First-principles data

compound & symmetry & system & lab value & method & atomic volume [Å³ per atom] \\
\hline
potassium zinc phosphide (KZnP) & #194 & - & volume = 24.48 Å³/atom (diffraction) & PBEsol+D3 & 23.3 \\
cubic tantalum(IV) carbide & - & +0.8% biaxial strain in the (001) plane & unstrained TaC (Fm-3m): volume = 11.04 Å³/atom (diffraction) & DFT-PBE & 11.4 \\
CuAu-ordered GaAlN$_{2}$ & #115 & -0.5% biaxial strain in the (001) plane & - & PET-MAD-S 1.6 (machine-learned potential) & 10.9 \\
zinc-blende GaAs & F-43m & - & volume = 22.59 Å³/atom (diffraction) & bond-order (force field) & 22.7 \\